Simulation summary

* Fe1 P1 Ti1 (space group Pnma): r²SCAN volume 12.6 Å³ per atom
* Mn6FeAlSi2 (space group P21): r²SCAN volume 12.8 Å³ per atom
* Gd2 Ge2 O12 Si1 W1 (space group P312): r²SCAN+U volume 11.8 Å³ per atom
* B3 Ca5 F1 O9 (space group Cm): GGA-PBE volume 12.9 Å³ per atom [experiment: volume = 12.59 Å³/atom (diffraction)]